DFT results

Crystal, Symmetry, expt., Theory, Remark, Result
LiCo3Ge2O8, R-3m, -, r²SCAN+U, -, maximum on-site magnetic moment 2.78 μB; saturation magnetisation μ_0M_s 0.00 T; unsigned degree of spin polarisation at EF 0.0 %; energy advantage of parallel spin alignment over the best alternative arrangement -7 meV per magnetic atom
MgMn2FeO4, Pc, -, r²SCAN+U, -, maximum on-site magnetic moment 4.21 μB; saturation magnetisation μ_0M_s 0.00 T; energy advantage of parallel spin alignment over the best alternative arrangement -52 meV per magnetic atom
NiMn2Cr2Se6, P-31c, -, DFT-r2SCAN, -, maximum on-site magnetic moment 4.32 μB; saturation magnetisation μ_0M_s 0.76 T
NaMnCl4, P21/c, -, r²SCAN+U, -, maximum on-site magnetic moment 3.78 μB; saturation magnetisation μ_0M_s 0.32 T; energy advantage of parallel spin alignment over the best alternative arrangement 2.5 meV per magnetic atom
cubic Cs2AgFeCl6, -, "ordered moment 3.5 μB (for Fe, 1.5 K, neutron powder diffraction)", DFT-r2SCAN, -, maximum on-site magnetic moment 3.95 μB; saturation magnetisation μ_0M_s 0.00 T; energy advantage of parallel spin alignment over the best alternative arrangement -42 meV per magnetic atom
MnNi6Ge, Fm-3m, -, DFT-r2SCAN, -, maximum on-site magnetic moment 3.55 μB; saturation magnetisation μ_0M_s 0.84 T; unsigned degree of spin polarisation at EF 24 %
NiCr2S4, C2/m, "ordered moment 1.57 μB (for Cr, 1.8 K, powder neutron diffraction)", DFT-PBE, -, maximum on-site magnetic moment 2.21 μB; saturation magnetisation μ_0M_s 0.00 T; unsigned degree of spin polarisation at EF 0.0 %; energy advantage of parallel spin alignment over the best alternative arrangement -43 meV per magnetic atom
MnCrO4, P-1, "Mn0.5Cr0.5O2 (alloy, orthorhombically distorted rutile, CaCl2 type, Pnnm): saturation moment per atom 0.107 μB", r²SCAN+U, the magnetic order is undecided, maximum on-site magnetic moment 2.67 μB; saturation magnetisation μ_0M_s 1.04 T; unsigned degree of spin polarisation at EF 100 %; energy advantage of parallel spin alignment over the best alternative arrangement 1 meV per magnetic atom
Yb2LuO2(BO3), P2/m, -, DFT-r2SCAN, -, maximum on-site magnetic moment 0.13 μB; saturation magnetisation μ_0M_s 0.01 T; energy advantage of parallel spin alignment over the best alternative arrangement 4 meV per magnetic atom
ordered Li4Sn0.5Si0.5, R3m, -, DFT-r2SCAN, -, maximum on-site magnetic moment 0.03 μB; saturation magnetisation μ_0M_s 0.03 T; unsigned degree of spin polarisation at EF 36 %
CsCrBrCl2, I4/mcm, -, r²SCAN+U+rVV10, -, maximum on-site magnetic moment 3.49 μB; saturation magnetisation μ_0M_s 0.34 T; energy advantage of parallel spin alignment over the best alternative arrangement 15 meV per magnetic atom
Rb2CoO3, C2/m, -, r²SCAN+rVV10, -, maximum on-site magnetic moment 2.74 μB; saturation magnetisation μ_0M_s 0.00 T; energy advantage of parallel spin alignment over the best alternative arrangement -382.6 meV per magnetic atom
CsGdBeTe3, Cmcm, -, r²SCAN+rVV10, -, maximum on-site magnetic moment 7.01 μB; saturation magnetisation μ_0M_s 0.00 T; energy advantage of parallel spin alignment over the best alternative arrangement -2 meV per magnetic atom
Sr2Mn2NiAs2O2, I4/mmm, -, DFT-r2SCAN, -, maximum on-site magnetic moment 3.77 μB; saturation magnetisation μ_0M_s 0.00 T; unsigned degree of spin polarisation at EF 0.0 %; energy advantage of parallel spin alignment over the best alternative arrangement -435 meV per magnetic atom
LiAgVO4, Imma, -, DFT-r2SCAN, -, maximum on-site magnetic moment 0.46 μB; saturation magnetisation μ_0M_s 0.00 T; energy advantage of parallel spin alignment over the best alternative arrangement -9.2 meV per magnetic atom
LiNiNbO4, C2/m, -, r²SCAN+U, -, maximum on-site magnetic moment 1.68 μB; saturation magnetisation μ_0M_s 0.00 T; energy advantage of parallel spin alignment over the best alternative arrangement -12.3 meV per magnetic atom
NaFeF6, R-3, -, r²SCAN+U, the magnetic order is undecided, maximum on-site magnetic moment 2.50 μB; saturation magnetisation μ_0M_s 0.33 T; energy advantage of parallel spin alignment over the best alternative arrangement 0.0 meV per magnetic atom
Mn4FeP3, P6322, -, DFT-PBE, -, maximum on-site magnetic moment 1.48 μB; saturation magnetisation μ_0M_s 0.00 T; unsigned degree of spin polarisation at EF 0.0 %
Sr2FeO3F, P4/nmm, -, DFT-r2SCAN, -, maximum on-site magnetic moment 3.62 μB; saturation magnetisation μ_0M_s 0.00 T; energy advantage of parallel spin alignment over the best alternative arrangement -282 meV per magnetic atom
ordered Rb0.5Li0.5GdO2, Cmcm, -, DFT-PBE, -, maximum on-site magnetic moment 6.78 μB; saturation magnetisation μ_0M_s 0.00 T; energy advantage of parallel spin alignment over the best alternative arrangement -7 meV per magnetic atom
CrOsO4, P-421m, -, r²SCAN+U, -, maximum on-site magnetic moment 2.34 μB; saturation magnetisation μ_0M_s 0.00 T; unsigned degree of spin polarisation at EF 0.0 %
CaMn2(OH)8, I41/a, -, r²SCAN+U+rVV10, -, maximum on-site magnetic moment 3.35 μB; saturation magnetisation μ_0M_s 0.00 T; energy advantage of parallel spin alignment over the best alternative arrangement -9 meV per magnetic atom
Ba2MnReO6, R-3m, Ba2MnReO6 (Fm-3m): saturation moment per atom 0.391 μB, r²SCAN+U, the magnetic order is undecided, maximum on-site magnetic moment 4.15 μB; saturation magnetisation μ_0M_s 0.17 T; unsigned degree of spin polarisation at EF 100 %; energy advantage of parallel spin alignment over the best alternative arrangement -74 meV per magnetic atom
FeThI5Br, Cc, -, r²SCAN+U, the magnetic order is undecided, maximum on-site magnetic moment 3.66 μB; saturation magnetisation μ_0M_s 0.00 T; energy advantage of parallel spin alignment over the best alternative arrangement 0.0 meV per magnetic atom